Calculated properties

* plattnerite (plumbic oxide), Nb_Pb, 1 out of 8: HSE06 theoretical widest gap near the Fermi level 0.480 eV, theoretical gap between filled and empty levels 0.000 eV [experiment: undoped PbO2 (β, P42/mnm): optical gap = 1.7 eV]
* Sr-åkermanite (distrontium magnesium disilicate), La_Sr, 1 out of 8: HSE06 theoretical widest gap near the Fermi level 6.124 eV, theoretical gap between filled and empty levels 0.000 eV [experiment: undoped Sr2MgSi2O7 (P-421m): optical gap = 7.29 eV (powder, 10 K, host exciton peak in synchrotron VUV excitation spectrum)]
* 15R-carborundum, Ge_Si (site 5 of 5), 1 out of 35: GFN1-xTB (tight binding) theoretical widest gap near the Fermi level 2.337 eV, theoretical gap between filled and empty levels 2.337 eV [experiment: undoped SiC (15R, R3m): band gap = 3.0 eV (indirect)]
* Al2BP2As in P3m1, Si_Al (site 4 of 4), 1 out of 16: LDA (remark: doubtful) theoretical widest gap near the Fermi level 0.410 eV
* LiCrP2O7 in P21, neutral Li vacancy, 44-atom cell: DD-RSH-CAM theoretical widest gap near the Fermi level 5.767 eV, theoretical gap between filled and empty levels 2.346 eV, net spin moment of the cell 11 μB, largest spin moment on one atom 2.650 μB
* KAg3CdC6N6 in P312: HSEsol theoretical widest gap near the Fermi level 3.361 eV, theoretical gap between filled and empty levels 3.361 eV
* Mg2SnSiN4 in P2221, P substituting for N (next to 2 Si), 6.25% P: DD-RSH-CAM theoretical widest gap near the Fermi level 2.578 eV, theoretical gap between filled and empty levels 2.578 eV
* LaGe2TaO8 in I-4, In_Ge (site 1 of 2), 1 out of 4: HSE06 theoretical widest gap near the Fermi level 2.839 eV, theoretical gap between filled and empty levels 2.248 eV, net spin moment of the cell 1 μB, largest spin moment on one atom 0.665 μB
* Li2SnS3 in C2/c, neutral S_i, supercell size: 24 atoms: HSE06 theoretical widest gap near the Fermi level 1.883 eV, theoretical gap between filled and empty levels 1.883 eV [experiment: undoped Li2SnS3 (C2/c): band gap = 2.38 eV]
* YSc5Ga2N8 in Cm, neutral N vacancy (site 8 of 8), 48-atom cell: HSE06 theoretical widest gap near the Fermi level 0.844 eV, theoretical gap between filled and empty levels 0.000 eV
* ZrW2O8 (zirconium tungstate) in Pmn21, Hf_Zr, 1 out of 4: HSE06 theoretical widest gap near the Fermi level 5.044 eV, theoretical gap between filled and empty levels 5.044 eV [experiment: undoped ZrW2O8 (P213): band gap = 4.0 eV]
* MgSn2ZnO4 in Pm: HSE06+D3(BJ) theoretical widest gap near the Fermi level 2.291 eV, theoretical gap between filled and empty levels 2.291 eV
* rutile SnO2 in P42/mnm: DD-r²SCANH theoretical widest gap near the Fermi level 3.712 eV, theoretical gap between filled and empty levels 3.712 eV [experiment: band gap = 3.6 eV (300 K, optical)]
* Sr3SiO5 (strontium oxyorthosilicate) in P4/ncc: vdW-DF-cx theoretical widest gap near the Fermi level 3.992 eV, theoretical gap between filled and empty levels 3.992 eV
* Sc2GeSb2Te7 in P-3m1, neutral Sb-on-Sc antisite, 36-atom cell: HSE06 theoretical widest gap near the Fermi level 0.517 eV, theoretical gap between filled and empty levels 0.517 eV
* K4RhO5 in I4, Fe_Rh, 1 out of 4: HSE12 theoretical widest gap near the Fermi level 1.783 eV, theoretical gap between filled and empty levels 1.783 eV, net spin moment of the cell 13 μB, largest spin moment on one atom 2.593 μB
* 2H-tungsten(IV) selenide: evGW0@r²SCAN theoretical widest gap near the Fermi level 1.481 eV, theoretical gap between filled and empty levels 1.481 eV [experiment: band gap = 1.2 eV (2H)]
* Sc5In2AlN8 in C222: HSE06 theoretical widest gap near the Fermi level 1.926 eV, theoretical gap between filled and empty levels 1.926 eV
* NbTeBr3 in P2/c, Se_Te, 1 out of 8: HSE06+D3(BJ) theoretical widest gap near the Fermi level 1.519 eV, theoretical gap between filled and empty levels 1.519 eV
* Ga8Te3Se5 in P3m1: HSE06+D3(BJ) theoretical widest gap near the Fermi level 1.093 eV, theoretical gap between filled and empty levels 1.093 eV
* CrPO5, 2D slab: PBEsol theoretical widest gap near the Fermi level 1.325 eV, theoretical gap between filled and empty levels 1.325 eV
* scheelite-type zirconium orthogermanate, Si_O, doped with 12.5% silicon: HSE06 theoretical widest gap near the Fermi level 3.150 eV, theoretical gap between filled and empty levels 3.150 eV
* CaMg3O4 in Pmmm: r²SCAN theoretical widest gap near the Fermi level 4.906 eV, theoretical gap between filled and empty levels 4.906 eV
* Rb2Ag2ZrSe2Te2 in C2, K substituting for Rb, 1 in 8: HSE06 theoretical widest gap near the Fermi level 2.424 eV, theoretical gap between filled and empty levels 2.424 eV
* TlBr2I in P63/mmc, Te substituting for I, 1 in 8: HSE06 (remark: doubtful: the run may have ended in a false, metastable or unconverged electronic or spin state) theoretical widest gap near the Fermi level 0.994 eV, theoretical gap between filled and empty levels 0.525 eV
* chalcopyrite zinc silicon diarsenide, Au_Zn, 1 out of 16: r²SCAN theoretical widest gap near the Fermi level 1.177 eV, theoretical gap between filled and empty levels 0.000 eV [experiment: undoped ZnSiAs2 (chalcopyrite, I-42d): band gap = 1.7 eV (300 K, direct)]
* gasparite-(La) (lanthanum orthoarsenate), neutral Va_O (site 4 of 4), supercell size: 24 atoms: HSE06 theoretical widest gap near the Fermi level 5.200 eV, theoretical gap between filled and empty levels 5.200 eV
* Sr2BN2F in Pnma, Al_B, doped with 25% aluminum: vdW-DF2 theoretical widest gap near the Fermi level 1.657 eV, theoretical gap between filled and empty levels 1.657 eV
* Cd5Zn2Se7 in Cm: HSE06 theoretical widest gap near the Fermi level 1.554 eV, theoretical gap between filled and empty levels 1.554 eV
* HgZnSe2 in P-4m2, As substituting for Se, 1 in 16: HSE06 theoretical widest gap near the Fermi level 0.687 eV, theoretical gap between filled and empty levels 0.000 eV
* InAlAsSb in Pm: HSE06 theoretical widest gap near the Fermi level 0.923 eV, theoretical gap between filled and empty levels 0.923 eV
* MgHg2Zn3Te6 in P3m1, In_Hg (site 2 of 2), 1 out of 8: SCAN+rVV10 theoretical widest gap near the Fermi level 0.251 eV, theoretical gap between filled and empty levels 0.000 eV